Calculated properties

TiNb2N3 [P-6m2]; DFT (PBEsol) (remark: without LO-TO splitting); highest zone-center phonon frequency: 633 cm-1
AlPt [Pnma]; DFT (PBEsol) (remark: without LO-TO splitting); highest zone-center phonon frequency: 330 cm-1
zinc telluride, 4.5 GPa; PET-OMAD-S (machine-learned potential) (remark: without LO-TO splitting); highest zone-center phonon frequency: 210 cm-1; vs measured: ZnTe (zinc blende, F-43m) at ambient pressure: highest zone-centre phonon = 177 cm⁻¹ (single crystal, 300 K, off-resonance Raman)
thallium bismuth selenide [R-3m]; DFT (PBEsol) (remark: without LO-TO splitting); highest zone-center phonon frequency: 144 cm-1
TiNb2CN2 [P-6m2]; DFT (r2SCAN) (remark: without LO-TO splitting); highest zone-center phonon frequency: 651 cm-1
NaTlO2 [R-3m], -3% biaxial strain in the (0001) plane; DFT (PBEsol) (remark: without LO-TO splitting); highest zone-center phonon frequency: 446 cm-1
WGeSi [I4mm]; MACE-MPA-0 (machine-learned potential) (remark: without LO-TO splitting); highest zone-center phonon frequency: 302 cm-1
ordered In₀.₂₅Al₀.₇₅As [R3m]; DFT (PBEsol) (remark: without LO-TO splitting); highest zone-center phonon frequency: 372 cm-1
AlNbO4 [C2/c]; DFT-LDA (remark: without LO-TO splitting); highest zone-center phonon frequency: 799 cm-1
hexagonal close-packed magnesium, +4.5% biaxial strain in (10-10), no Poisson relaxation; DFT (PBEsol) (remark: doubtful; without LO-TO splitting); highest zone-center phonon frequency: 208 cm-1; vs measured: unstrained Mg (hcp, P63/mmc): highest zone-centre phonon = 7.23 THz (290 K, Γ3+ mode, from force-constant fit to measured phonon data)
B2 cobalt aluminide [Pm-3m], uniaxially strained by +1.5% along [110]; EAM (force field) (remark: without LO-TO splitting); highest zone-center phonon frequency: 383 cm-1
zinc-blende CdS [F-43m], +4.5% biaxial strain in the (001) plane; DFT (PBEsol) (remark: without LO-TO splitting); highest zone-center phonon frequency: 231 cm-1; vs measured: CdS (F-43m): highest zone-centre phonon = 246 cm⁻¹ (film, 4.1 nm, 100 K, in situ resonant Raman)
CuTi [Pmma]; DFT (PBEsol) (remark: without LO-TO splitting); highest zone-center phonon frequency: 277 cm-1
half-Heusler titanium cobalt antimonide [F-43m], 2 GPa; PET-OMAD-S (machine-learned potential) (remark: without LO-TO splitting); highest zone-center phonon frequency: 255 cm-1; vs measured: TiCoSb (half-Heusler, F-43m) at ambient pressure: highest zone-centre phonon = 264 cm⁻¹ (300 K, Raman spectroscopy)
NaCl-type calcium selenide, 4 GPa; DFT (PBEsol) (remark: without LO-TO splitting); highest zone-center phonon frequency: 209 cm-1; vs measured: CaSe (Fm-3m) at ambient pressure: highest zone-centre phonon = 168 cm⁻¹ (single crystal, infrared reflection)
TaNbN [P4/nmm]; DFT (r2SCAN) (remark: without LO-TO splitting); highest zone-center phonon frequency: 570 cm-1